Calculated properties

Formula & Space group & Theory & Volume [Å³/atom] & experiment \\
\hline
Zn$_4$RbAs$_3$ & P4/mmm, tetragonal & GGA-PBEsol & 22 & volume = 22.52 Å³/atom (200 K, diffraction) \\